How well do first-principles methods describe Na2MoO2F4·H2O (P212121)?

### Volume
| source | value | notes |
|---|---|---|
| measured | 12.48 Å³/atom | 173 K, diffraction |
| r2SCAN+rVV10 | 11.72 Å³/atom | calculated |